Simulation summary

optB88-vdW run on CuSnO2 (copper tin oxide) [P4mm] finished: V/N = 15.4 A^3/atom
DFT (r2SCAN) run on rutile WO2 [P42/mnm] finished: V/N = 11.0 A^3/atom; vs expt.: WO2 (P21/c): volume 11.09 Å³/atom (diffraction)
MEAM (force field) run on NiPt [P2], +1.6% uniaxial strain along [001] finished: V/N = 13.2 A^3/atom
MACE-MPA-0 (machine-learned potential) run on RuNbO4 (ruthenium niobium oxide) [Cmmm] finished: V/N = 11.7 A^3/atom